DFT results

compound	space group	case	functional	remark	result	measured
rock-salt strontia	-	-	GLLB-SC	-	theoretical band gap 6.94 eV	band gap = 6.0 eV
marcasite-type iron diselenide	Pnnm	-	PET-OMat-S (machine-learned potential)	-	mean lattice thermal conductivity at 300 K 26.63 W/(m K); mean lattice thermal conductivity at 300 K with a single isotope of each element 31.98 W/(m K)	thermal conductivity = 7.96 W/(m K) (polycrystal, 99.7% dense, 300 K, less the electrons' part, laser flash)
potassium metal (K)	Im-3m	ε_[110] = -2%, uniaxial	GGA-PBEsol	-	phonon-limited resistivity at 300 K 6.1 μΩ cm	unstrained K (Im-3m): resistivity = 7.2 μΩ cm (293 K)
NaInO2	R-3m	+0.5% uniaxial strain along [0001]	GGA-PBEsol	without LO-TO splitting	highest zone-center phonon frequency 473 cm-1	-